Calculations on Al2In2PAsSb2 (Cm) (-1% uniaxial strain along [100]) with HSE yield a volume of 28 Å³/atom.
Calculations on trigonal AgAuTe₂ (No. 156) with SevenNet-l3i5 (machine-learned potential) yield a volume of 30 Å³/atom.
With r²SCAN-L, we obtain for cubic MgScCu₄ (No. 216) a volume of 14 Å³/atom.
Calculations on cubic ScIn₃N₄ (No. 215) with AM05 yield a volume of 15 Å³/atom.
With r²SCAN, we obtain for tetragonal Zr₅Ru₃ (No. 123) a volume of 19 Å³/atom.
Calculations on cubic YMgZnAl (No. 216) (pressure: 1.5 GPa) with LDA+U yield a volume of 19 Å³/atom.
Calculations on 8H-SiC (pressure: 6 GPa) with r²SCAN yield a volume of 10 Å³/atom. Experimentally, SiC (8-layer polytype, P63mc) at ambient pressure has a volume of 10.34 Å³/atom (diffraction).
Calculations on hexagonal SiSn (No. 186) (+2% (0001) biaxial strain) with MS-PBEl yield a volume of 28 Å³/atom.